First-principles data

crystal  space group  functional  remark  average volume per atom [Å^3/atom]  experiment
ferroelectric lithium niobate  R3c  BEEF-vdW  -  10.9  volume 10.62 Å³/atom (300 K, diffraction)
CsCl-type CdTm  -  HSE06+D3  -  23.7  volume 24.21 Å³/atom (diffraction)
Li6Rb5B11O22  C2  revPBE  -  13.4  volume 12.34 Å³/atom (153 K, diffraction)
monoclinic cadmium metasilicate  -  DFT (PBE)  -  13.2  volume 12.62 Å³/atom (293 K, diffraction)
barringerite (diiron phosphide)  -  r2SCAN0  -  13.1  volume 11.46 Å³/atom (diffraction)
rock-salt rubidium bromide  Fm-3m  r2SCAN meta-GGA  -  41.5  volume 40.65 Å³/atom (diffraction)
Nd4InSbS9  P43212  DFT-LDA  -  22.6  volume 23.53 Å³/atom (293 K, diffraction)
cubic Laves phase ytterbium dialuminide  -  optB88-vdW  -  20.2  -
LiSAF (LiSAF)  -  HSE06 hybrid DFT  -  12.8  -
alpha-potassium nitrate  Pnma  PBE+D3  -  16.0  volume 15.96 Å³/atom (298 K, diffraction)
beta-alumina (NaAl11O17)  -  r2SCAN0  -  10.4  volume 10.53 Å³/atom (diffraction)
Ba3P3O10Cl  Pca21  HSE06 hybrid DFT  -  16.9  volume 16.64 Å³/atom (293 K, diffraction)
γ-TiAl  P4/mmm  r2SCAN0  -  16.3  -
strontium thiogallate (SrGa2S4)  Fddd  HSE06+D3  -  22.5  -
Be2SiO4  R-3  HSE06 hybrid DFT  -  8.8  volume 8.85 Å³/atom (diffraction)
cubic uranium dioxide  -  r2SCAN+U, at 300 K with vibrations  -  13.9  volume 13.63 Å³/atom (diffraction)
Bi2I4O13  P212121  BLYP  -  18.1  volume 15.62 Å³/atom (163 K, diffraction)
stephanite (Ag5SbS4)  -  B3LYP  it relaxed far from the starting structure  25.8  volume 20.80 Å³/atom (diffraction)
AlNbNi2  Fm-3m  HSE06 hybrid DFT  -  13.1  -
A15 niobium-germanium  -  PBE+D3  -  16.6  volume 17.25 Å³/atom (diffraction)
B2 iron monoaluminide  -  vdW-DF-cx  -  11.6  volume 12.32 Å³/atom (diffraction)
Cu3Au-type Cu3Pt  -  DFT-LDA  -  11.9  -
chalcopyrite silver aluminum telluride  -  BLYP  -  33.4  volume 29.31 Å³/atom (diffraction)
tetragonal cadmium phosphide  -  r2SCAN meta-GGA  -  23.8  Cd3P2 (Pn-3m): volume 22.25 Å³/atom (diffraction)
ZrCuCsS3  Cmcm  vdW-DF2  -  26.0  -
Ir2EuSi2  I4/mmm  HSEsol  -  16.8  volume 16.78 Å³/atom (diffraction)
sodium indate (NaInO2)  R-3m  rVV10  -  12.9  -
PdCs2Se8  I41/acd  MS2  -  34.5  -
HgBaS2  Pmc21  r2SCAN+rVV10  -  27.8  volume 27.86 Å³/atom (296 K, diffraction)
tetrahedrite Cu12Sb4S13  -  r2SCAN0  -  19.1  volume 19.00 Å³/atom (295 K, diffraction)
tetragonal potassium azide  I4/mcm  PBE+D3  -  16.5  volume 16.62 Å³/atom (diffraction)
dithallium tritelluride (Tl2Te3)  Cc  DFT-LDA  -  31.9  volume 32.91 Å³/atom (diffraction)